ThOs₂Ge₂ (I4/mmm, no. 139) by LDA → cell volume per atom 17.8 Å³/atom
silicon(IV) oxide (C222₁, no. 20), uniaxial strain ε = +1% along [001] by BKS (force field) → cell volume per atom 15.0 Å³/atom; vs expt.: unstrained SiO2 (C2221): volume 15.08 Å³/atom (diffraction)
bcc indium metal by revPBE → DOS near E_F (about ±0.4 eV) 0.476 states/eV per atom
disilver chromate (Cmcm, no. 63) by PBE (remark: doubtful: it includes the strain energy of another functional's geometry) → E_f -1.04 eV/atom; vs expt.: Ag2CrO4 (Pnma): formation enthalpy -712 kJ/mol (298 K)
t-hafnium dioxide by GW (G0W0 from PBE) → calculated minimum vertical band gap 6.361 eV; vs expt.: HfO2 (monoclinic, P21/c): smallest direct gap 5.61 eV (powder, 300 K, diffuse reflectance)
ScSnInC2 (P-4m2) by PBEsol → E_f 0.91 eV/atom
BaSrCoNiO₅ (Pmmm, no. 47), -4.5% biaxial strain parallel to (100) by SevenNet-l3i5 (machine-learned potential) → cell volume per atom 12.8 Å³/atom
α-GeTe (R3m), -0.8% biaxial strain in the (0001) plane by PBE → cell volume per atom 27.7 Å³/atom; vs expt.: unstrained GeTe (Fm-3m): volume 27.16 Å³/atom (diffraction)
gallium monophosphide (P6₃mc, no. 186), keeping the InP lattice by GFN1-xTB (tight binding) → wavenumber of the lowest-lying optical phonon at the Brillouin zone centre (negative if imaginary) 76.39 cm-1
β-caesium lead iodide by r²SCAN → calculated minimum vertical band gap 1.833 eV
ScGaN₂ (R3̄m, no. 166), under biaxial strain of +1% in the (0001) plane, other dimensions fixed by PBE (remark: without LO-TO splitting) → highest-frequency Γ mode without LO–TO splitting 604 cm-1
NaAs (P4/mmm, no. 123) by MACE-MPA-0 (machine-learned potential) (remark: without LO-TO splitting) → highest-frequency Γ mode without LO–TO splitting 184 cm-1
Sr4As2O (I4/mmm) by HSE06@PBE → calculated band gap 1.92 eV
AuZn₃ (Pm3̄m, no. 221) by PW91 → DOS near E_F (about ±0.2 eV) 0.240 states/eV per atom, mean Fermi speed 13.80 10⁵ m/s, G_VRH 39.52 GPa, VRH Young's modulus 108.2 GPa, elastic stiffness coefficient c11 187.8 GPa, elastic stiffness coefficient c12 111.4 GPa
CdAl₂SnO₆ (P6̄m2, no. 187) by r²SCAN → cell volume per atom 12.3 Å³/atom
CuSnO₂ (Imma, no. 74) by PBE+D3(BJ) (remark: not the ground state) → calculated band gap 0.00 eV
SnGe3O8 (Cmmm), +1.2% uniaxial strain along [010] by rigid-ion Morse (force field) → ΔE vs. the undeformed cell 1.901 meV/atom, σ_uniaxial (tensile > 0) 5.054 GPa
MgZn₆O₇ (C2/m, no. 12), uniaxial strain ε = -2.4% along [010] by PBEsol → electron effective mass m* 0.21 mₑ
GePbCSn (Pmm2) by PET-OMat-S (machine-learned potential) → wavenumber of the lowest-lying optical phonon at the Brillouin zone centre (negative if imaginary) 56.29 cm-1
zirconium diphosphide (Pnma, no. 62), -1.5% axial strain along [010] at fixed cross-section by PBEsol → average nearest-neighbor distance ⟨d_NN⟩ 2.570 Å, min. P–1NN distance 2.351 Å, longest P–neighbour distance in the first coordination sphere 2.782 Å
KAgVO₃ (Cmcm, no. 63) by PBE+U → unit-cell parameter a 6.166 Å, lattice constant b 11.14 Å, c-axis lattice parameter 5.500 Å
MgZn5O6 (R3), -1% biaxial strain in the (0001) plane by PBE → unit-cell parameter a 5.637 Å, c-axis lattice parameter 16.00 Å, density ρ 5.059 g cm⁻³, average nearest-neighbor distance ⟨d_NN⟩ 1.988 Å, min. O–1NN distance 1.975 Å, longest O–neighbour distance in the first coordination sphere 2.014 Å
AgSn₄ (P6̄m2, no. 187) by SevenNet-l3i5 (machine-learned potential) → E_f 0.07 eV/atom
CsCl-type rhodium aluminide by LDA → E_f -1.08 eV/atom; vs expt.: formation enthalpy -212.7 kJ/mol (powder, direct synthesis calorimetry)
Pb6SSe5 (P2/m) by PBE (remark: doubtful) → m_h* (harmonic average over directions) 0.131 mₑ
cadmium cobaltite (Pmmn, no. 59) by PBE → E_f -1.02 eV/atom
ScNbVMo (Pm, no. 6) by PET-OMAD-S (machine-learned potential) → E_f 0.13 eV/atom
Ti₂NbCu₃ (P3m1, no. 156), P = 15 GPa by PBEsol → unit-cell parameter a 2.615 Å, c-axis lattice parameter 13.19 Å, density ρ 8.062 g cm⁻³, average nearest-neighbor distance ⟨d_NN⟩ 2.566 Å
Na₄PdCrO₅ (Cmcm, no. 63) by PBE+U → largest local magnetic moment (spin contribution) 2.130 Bohr magnetons
Rb₂Li₂AsBr (R3m, no. 160) by HSEsol → calculated band gap 0.77 eV
RbNaPb₂Cl₆ (P4/mmm, no. 123) by LDA → electron effective mass m* 0.60 mₑ
Pd₂HgNiO₄ (C2/m, no. 12) by LDA → cell volume per atom 12.5 Å³/atom